Simulation summary

Task: estimate the HSE06 hybrid DFT result for Cu1 In1 S2 (Fdd2) (atomic ordering with I-42d symmetry).
Answer: calculated band gap 1.24 eV
In experiments on Cu1 In1 S2 (chalcopyrite, I-42d), the band gap is 1.6 eV (single crystal, optical absorption).

Q: What does HSE06 hybrid DFT give for F6 Sc1 Tl1 (R-3)?
A: The calculated band gap is 6.11 eV.

Q: What does HSE06 hybrid DFT give for Ca5 Mg1 Se6 (P-62m)?
A: The calculated band gap is 3.20 eV.

Task: estimate the rVV10 result for hcp Ar (P6_3/mmc).
Answer: calculated band gap 8.33 eV
In the lab, Ar (solid) shows a band gap of 14.2 eV (between occupied and unoccupied single-particle bands).